orthorhombic SrCaCo4Ge4 in Cmmm by r²SCAN => mass density 6.532 g/cm^3, average nearest-neighbor distance 2.482 angstrom, a-axis lattice constant 5.614 angstrom, unit-cell edge length b 10.54 angstrom, unit cell dimension c 5.618 angstrom, average Co-site bond length (4 nearest neighbors) 2.316 angstrom
cubic YOF in F-43m by PBEsol => calculated VBM–CBM gap 5.78 eV [measured: YOF (R-3m): band gap = 7.2 eV (powder)]
monoclinic Mn2F3I in Cm by r2SCAN+rVV10 (remark: not the ground state) => ΔHf -2.21 eV atom⁻¹
trigonal SnC in P3m1, +2.4% biaxial strain parallel to (0001), zero out-of-plane strain by TASK => calculated VBM–CBM gap 0.96 eV
monoclinic LaYSeS in Cm by r²SCAN => density of states within about 0.4 eV of the Fermi energy 0.444 states/eV per atom
monoclinic ScInAl2N4 in C2/m, +2% isotropic strain within the (001) plane by HSE06 => calculated minimum direct band gap 3.196 eV
trigonal GaAl2BSb4 in P3m1 by PBEsol => ΘD (elastic) 284.6 K
trigonal RbCdYF6 in P312 by PBEsol => K0 25 GPa
orthorhombic TaNbNi in Ima2 by HSE06 => density of states within about 0.4 eV of the Fermi energy 0.726 states/eV per atom, Voigt–Reuss–Hill shear modulus 78.80 GPa, polycrystalline Young's modulus (Hill) 211.3 GPa, largest normal-mode wavenumber at the simulation cell's Brillouin-zone center 345.2 1/cm, formation energy referenced to the I4/mcm phases of Ta2Ni and Nb2Ni 0.088 meV/atom, isotropic Poisson ratio (VRH) 0.341
FrLuO2 in P63/mmc by PBEsol => CBM effective mass 0.38 m₀
Y3ScO in Pm-3m by HISS (remark: without LO-TO splitting) => highest phonon wavenumber at q = 0 (without LO–TO splitting) 295 1/cm
PbGe2Cl6 in C2/m by PBEsol => lowest zone-center optical phonon frequency (negative if imaginary) -34.37 1/cm, ε∞ (isotropic average) 3.195, static refractive index n(0) averaged over directions 1.787
trigonal K2GeSnBi2 in P3m1 by HISS => lowest zone-center optical phonon frequency (negative if imaginary) 26.27 1/cm
WCl6 in R-3 by GLLB-SC => calculated minimum direct band gap 3.158 eV
cubic Ti6CuPd in Pm-3 by r²SCAN => ρ(300 K) 78.2 micro-ohm cm
tetragonal Ni2CuAuSn8 in I4/mmm by OFR2 => density of states within about 0.4 eV of the Fermi energy 0.431 states/eV per atom
orthorhombic BAlAs2 in Pmm2, -3% isotropic strain within the (001) plane by r²SCAN => E(ε) − E(0) 19.95 meV/atom, mean in-plane stress σ∥ (positive = tensile) -6.173 GPa
cubic SrGa2O4 in Fd-3m by r²SCAN => orientationally averaged effective hole mass (harmonic average) 2.699 m₀
orthorhombic CoCuAl2 in Cmme by PET-OMat-S (machine-learned potential) => Voigt–Reuss–Hill shear modulus 75.21 GPa, polycrystalline Young's modulus (Hill) 191.9 GPa, isotropic Poisson ratio (VRH) 0.276, polycrystalline longitudinal elastic wave velocity vl 6.446 km/s, polycrystalline transverse sound velocity 3.586 km/s, ΘD (elastic) 512.0 K
TaGa2Al in I-4m2 by SCAN => V/N 15.4 A^3/atom
tetragonal MnAl2 in P4/mmm by r²SCAN => V/N 16.3 A^3/atom
tetragonal K2CdCl2Br2 in I4/mmm, in the unit cell of Rb2CdCl2Br2 by PBE0 (remark: without LO-TO splitting) => highest phonon wavenumber at q = 0 (without LO–TO splitting) 221 1/cm
hexagonal Al3NP2 in P6_3mc, external pressure of 2.5 GPa by PBEsol => V/N 16.4 A^3/atom
tetragonal TaTiMo3 in I4mm by LAK => ΔHf -0.12 eV atom⁻¹